compound	space group	case	functional	remark	result	measured
α-gallium sesquioxide	No. 167	Cd dopant on a Ga site, 25% Cd	PBE	-	net spin moment of the cell 1 μB; largest spin moment on one atom 0.163 μB	-
ZrHf2N4	Pm	neutral F interstitial, 28-atom cell, from the pure elements	vdW-DF	doubtful: it includes the strain energy of another functional's geometry	formation energy -2.31 eV	-
Ag	Fm-3m	(001) surface, 10.1 Å film	LDA	-	density of states within about 0.2 eV of the Fermi level 0.259 states/eV per atom	-
Ti5NbN6	P-3m1	Zr substituting for Nb, 1 in 4	PBEsol	-	substitution energy -1.16 eV	-
Ge4 Ti1 V1(110) surface	No. 22	6.5 Å film	rSCAN	doubtful: it includes the strain energy of another functional's geometry	surface energy 1.17 J/m²	-
Pd1 Pt1 Te4	No. 164	S dopant on a Te site (next to 3 Pt), 1 in 16	PET-OMAD-S (machine-learned potential)	-	substitution energy 0.33 eV	-
SrGaAl2As	P3m1	(11-20) surface, 4.2 Å film	LDA	-	electron affinity 3.42 eV	-
ZrTiSi4	F222	-	r2SCAN	-	density of states within about 0.2 eV of the Fermi level 0.329 states/eV per atom	-
bismuth antimonide (BiSb)	No. 160	(11-20) surface plane, 4.4 Å film	PBEsol	-	calculated band gap 0.00 eV	-
Cd1 Mn1 Te3 Zn1(010) surface	No. 44	8.8 Å film	PW91+U	doubtful: it includes the strain energy of another functional's geometry	surface energy 0.25 J/m²	-
phenacite-type trigermanium tetranitride	-	neutral N monovacancy (site 1 of 2), 28-atom cell	PBE	doubtful	net spin moment of the cell 0.482 μB; largest spin moment on one atom 0.081 μB	-
ordered In0.5Al0.5As0.5Sb0.5	No. 160	-	PBE	-	lattice constant a 4.364 Å; lattice constant c 21.63 Å; density 4.728 g/cm³; mean distance to the nearest neighbour 2.646 Å; shortest distance between two atoms 2.611 Å	-
alpha-SnO	P4/nmm	under +1.2% of biaxial strain in the (001) plane	PBE+D3(BJ)	-	density of states within about 0.4 eV of the Fermi level 0.034 states/eV per atom	-
Ga3 S2 Se1	No. 12	freestanding sheet, 2 layers	HSE06@PBE	-	electron affinity 3.58 eV	-
Pd1 Pt1 Si2(100) surface	No. 31	5.3 Å film	rev-vdW-DF2	-	density of states within about 0.2 eV of the Fermi level 0.442 states/eV per atom	-
ordered Ge0.25Si0.75	No. 63	P dopant on a Si site (next to 2 Ge and 2 Si), 4.17% P	PBEsol	-	lattice constant a 7.758 Å; lattice constant b 10.93 Å; lattice constant c 3.895 Å; mean distance from the doped site to its 4 nearest neighbours 2.374 Å; change in volume per atom -0.595 %	-
Ni1 Pd1(001) surface	No. 12	4.3 Å film	EAM (force field)	-	surface energy 1.79 J/m²	-
IrPt	Pmmn	(010) surface, 11.6 Å film	PBEsol	-	mean distance to the nearest neighbour 2.657 Å; distance between the film's outermost nuclei 9.634 Å; shortest distance between two atoms 2.614 Å	-
ordered CsI0.75Br0.25	No. 229	-	MS2	-	volume 47.5 Å³ per atom	-
GST225 (Ge2Sb2Te5)	No. 8	(010) surface plane, 6.0 Å film	PBEsol	-	calculated smallest direct gap 0.532 eV	bulk Ge2Sb2Te5 (hexagonal, P-3m1): optical gap = 0.5 eV
Cr2 Se2 Te1	No. 160	freestanding sheet, 3 layers	LDA	-	calculated band gap 0.00 eV	-
magnesium metasilicate (MgSiO3)	No. 12	(100) surface plane, 20.7 Å film	PBEsol	-	calculated smallest direct gap 3.309 eV	bulk MgSiO3 (enstatite, Pbca): band gap = 8.8 eV (300 K, normal-incidence specular reflectance)
Cu3 Se2(100) surface	No. 113	9.6 Å film	r2SCAN	-	density of states within about 0.2 eV of the Fermi level 0.725 states/eV per atom	-
ordered In0.4Al0.6As	No. 8	-	r2SCAN	-	calculated widest gap near the Fermi level 1.296 eV; calculated gap between filled and empty levels 1.296 eV	-
Bi2 Sb4 Se6 Te3	No. 12	freestanding sheet, 1 layer	r²SCAN+D3(BJ)	-	ionization energy 5.70 eV	-
Mg2Cd2Se3Te	P3m1	(11-20) surface, 6.6 Å film	RPBE	-	ionization energy 5.72 eV	-
rock-salt cadmium monoxide(110) surface	-	11.7 Å film	LAK	doubtful: it includes the strain energy of another functional's geometry	surface energy 1.40 J/m²	CdO (Fm-3m): mean surface energy = 0.5 J/m² (rough surface enthalpy from heat of dissolution of powder, heat of solution calorimetry)
AlGaO3	Pm	-	PBEsol	-	static dielectric constant 16.1	-
Al1 Ni1	No. 123	-	PBE	doubtful	density of states within about 0.4 eV of the Fermi level 0.433 states/eV per atom; shear modulus (Hill average) 71.78 GPa; Young's modulus (Hill average) 187.1 GPa; Poisson's ratio (Hill average) 0.304; longitudinal speed of sound in a polycrystal 6.583 km/s; transverse speed of sound in a polycrystal 3.495 km/s	Al1 Ni1 (Pm-3m): shear modulus = 71.5 GPa (polycrystal, 295 K); Al1 Ni1 (Pm-3m): Young's modulus = 188 GPa (polycrystal, 298 K), Poisson's ratio = 0.313 (298 K)
ordered W0.5Mo0.5(010) surface	No. 74	6.7 Å film	r2SCAN	-	work function 4.80 eV	-
Al3 Li1	-	film, in (111) orientation,, about 12 Å thick, with In for the outermost Al	PBEsol	-	density of states within about 0.2 eV of the Fermi level 0.389 states/eV per atom	-
TiTaSi4	Amm2	neutral Ti vacancy, 30-atom cell, from the pure elements	r²SCAN+SOC	doubtful: it includes the strain energy of another functional's geometry	formation energy 2.02 eV	-